Simulation summary

Calculations on Pt2GaSb [P-6m2] with r2SCAN yield a net magnetic moment of 0.00 μB per atom.

Calculations on TiY4Si2O9F6(100) [Cmcm] with band alignment in G0W0 (on r²SCAN's bands) yield an ionisation energy by G0W0 at the most stable face of 8.96 eV and an electron affinity by G0W0 at the most stable face of 3.26 eV.

With an estimate of Ce³⁺'s light (r²SCAN+U ΔSCF and a learned potential's force constants, scaled to measurement), we obtain for YRbCs2F6 [Fm-3m] an estimated energy of Ce³⁺'s 5d-4f emission of 3.62 eV.

Measurements on GaPO4 (P3121) find a band gap of 7.1 eV. With HSE06, we obtain for α-gallium(III) phosphate a calculated band gap of 6.73 eV.

Calculations on Ga2PdZr [Cmcm] with r2SCAN yield a net magnetic moment of 0.00 μB per atom.

Calculations on CdHg2MgSe4 [I-42m] with G₀W₀@r²SCAN (with r²SCAN's spin-orbit coupling added) yield a calculated least direct gap by G0W0 with spin-orbit coupling of 1.21 eV and a calculated excess of the least direct gap over the band gap by G0W0 with spin-orbit coupling of 0.00 eV.

With r2SCAN, we obtain for a Cl_i center in Pd7B3 [P63mc] (remark: with one B atom pushed out of its site) a volume that one added Cl atom takes up of 27.5 Å³.

Calculations on Rh8NiSr7Te8O48 [P1] with r2SCAN (remark: the magnetic order is undecided) yield a net magnetic moment of 0.14 μB per atom.

With r2SCAN, we obtain for Li3Ga7 [R-3m] a formation energy of -0.24 eV per atom.

With HSE06, we obtain for La12Y11InO48 [Cm] a calculated band gap of 5.02 eV.

Calculations on WV [Cmmm] with r2SCAN yield a bulk modulus of 256 GPa.

With r2SCAN, we obtain for Ti3GeN [Cmcm] a net magnetic moment of 0.00 μB per atom.

With r2SCAN, we obtain for Zr4Sb3(211) [I-43d] a surface energy of 1.28 J/m².

With r²SCAN+rVV10, we obtain for NbNd2KO6 [P21/c] a bulk modulus of 68 GPa.

With r²SCAN+rVV10, we obtain for SrGa2As2 [P2/m] a shear modulus of 42 GPa and a Young's modulus of 101 GPa.

Calculations on BiSc4S2 [Pnma] with r²SCAN+rVV10 yield a shear modulus of 47 GPa and a Young's modulus of 120 GPa.

With r2SCAN, we obtain for a H_i center in Al7CuSr2 [P-4m2] a binding energy of one added H atom of 0.18 eV, a volume that one added H atom takes up of 3.2 Å³ and a change of the cell's net moment with one H atom added of 0.00 μB.

Calculations on Bi2TeS2 [R3m] with r²SCANh yield a formation energy of -0.35 eV per atom.

Calculations on InZn2CuSe4 [I-4] with r²SCAN+rVV10 yield a volume of 23.3 Å³ per atom.

Calculations on Sn2ZnMgAs4 [I-4] with r²SCAN+rVV10 yield a bulk modulus of 60 GPa.

With r²SCAN+rVV10, we obtain for Ta2TlS4 [P-6m2] (remark: with most of the surface rearranged) a mean surface energy of the equilibrium shape of 0.52 J/m², a share of the equilibrium shape on its main form of face of 56 %, a flatness of the equilibrium shape of 3.86, an elongation of the equilibrium shape of 1, a sphericity of the equilibrium shape of 0.71 and a formation energy of a 5 nm particle of -1.030 eV per atom.

With r2SCAN, we obtain for B2 PdHf(110) a surface energy of 1.50 J/m².

Calculations on C5H8O5N2 [P-1] with HSE06 yield a calculated band gap of 5.94 eV.

Calculations on Eu2Y [I4/mmm] with r²SCAN+rVV10 yield a calculated band gap of 0.00 eV.

With r2SCAN, we obtain for a Na_i center in Ga2V3C [P4132] a binding energy of one added Na atom of -8.21 eV, a voltage for one added Na atom of -8.21 V, a volume that one added Na atom takes up of 21.4 Å³ and a change of the cell's net moment with one Na atom added of 1.24 μB.

Calculations on Pr2Ni2Au [Cmmm] with r2SCAN yield a formation energy of -0.49 eV per atom.

Calculations on the (112) surface of NbRhSi [Pnma] with r²SCAN+rVV10 yield a surface energy of 2.75 J/m².

Calculations on Ta2Mo [I4/mmm] with RPBE (remark: +1.00 eV on another face) yield an adsorption energy of C by RPBE of 0.26 eV.

Calculations on orthorhombic strontium hafnium oxide [Pnma] with r2SCAN yield a bulk modulus of 167 GPa.

Calculations on CdErCsTe3 [Cmcm] with r²SCAN+rVV10 (remark: 4f moments left out) yield a net magnetic moment of 0.00 μB per atom.

With r²SCAN+rVV10, we obtain for pilsenite (Bi4Te3) a bulk modulus of 37 GPa.

Calculations on In3SnO6 [R-3] with HSE06 yield a volume of 13.4 Å³ per atom.